V4CrMn in P4/mmm
functional: optB86b-vdW
V/N: 12.2 Å³/atom

LaScCu₂Ga₂ in P-3m1, no. 164, 3 GPa
functional: DFT (PBEsol)
V/N: 18.1 Å³/atom

Pd₂B in Pnnm, no. 58
functional: DFT (PBEsol)
V/N: 12.4 Å³/atom
experiment: volume = 12.47 Å³/atom (diffraction)

LiAlS2 in P-3m1
functional: DFT (PBEsol)
V/N: 15.6 Å³/atom